Simulation summary

According to DFT-PBEsol, a 2D sheet of AlFeP₂S₆ (+2.4% uniaxial strain along a shortest lattice vector, other dimensions held) has a nearest-neighbor distance averaged over all atoms of 2.150 Å, a distance between the outermost atomic planes of 2.989 Å, a distance from iron to the closest atom in its first coordination shell of 2.451 Å and a longest Fe–neighbour distance in the first coordination sphere of 2.484 Å.

At the WC level, Cu2GaInO4 (P-3m1) shows a theoretical minimum vertical band gap of 0.938 eV.

According to DFT-PBE, wurtzite ZnSe (P6₃mc) has a volumetric mass density of 5.074 g cm⁻³, a nearest-neighbor distance averaged over all atoms of 2.483 Å, an a-axis lattice constant of 4.050 Å, a unit-cell parameter c of 6.652 Å and a mean bond length between the Se site and its 4 nearest neighbours of 2.485 Å. Experiment gives it a density of 5.26 g/cm³ (wurtzite, 300 K) and a = 4.003, c = 6.54 Å (single crystal).

According to revPBE, AuHg (P6₃/mmc) has an average DOS within approximately ±0.2 eV of the Fermi level of 0.238 states/eV per atom and a Fermi-surface average of vF of 11.66 10⁵ m/s.

According to PBE+U, RbCu2FeO3 (Pnma) has a maximum local spin moment of 3.650 μ_B.

At the MACE-MPA-0 (machine-learned potential) level, Mg2ZnO3 (Pmmm) (at 4.5 GPa) shows a cell volume per atom of 9.6 Å^3/atom.

According to DFT (LDA), Zr3S4 (Cmmm) (+3% biaxial strain in the (100) plane) has an average DOS within approximately ±0.2 eV of the Fermi level of 0.463 states/eV per atom and an average in-plane normal stress (+ tensile, − compressive) of 5.361 GPa.

At the DFT-PBEsol level, HgInGaTe₄ (Aem2) shows a formation energy of -0.25 eV atom⁻¹.